DFT results

HSE06 hybrid DFT run on WZ indium arsenide finished: theoretical smallest direct gap = 0.189 eV; vs expt.: InAs (wurtzite, P63mc): band gap = 0.44 eV (nanostructure, 300 K, polarized photocurrent spectroscopy)
SevenNet-0+D3(BJ) (machine-learned potential) run on octalithium plumbate (R-3, No. 148), under uniaxial strain of +1.6% in the [0001] direction finished: cell volume per atom = 9.1 Å3/atom; vs expt.: unstrained Li8PbO6 (R-3): volume = 9.24 Å³/atom (diffraction)
CHGNet 0.3.0 (machine-learned potential) run on GaInBa₂O₄F₂ (I4/mmm, No. 139) finished: wavenumber of the lowest-lying optical phonon at the Brillouin zone centre (negative if imaginary) = -107.8 cm⁻¹
r2SCAN meta-GGA run on ZnGeCSe (I2₁2₁2₁, No. 24) finished: theoretical band gap = 0.31 eV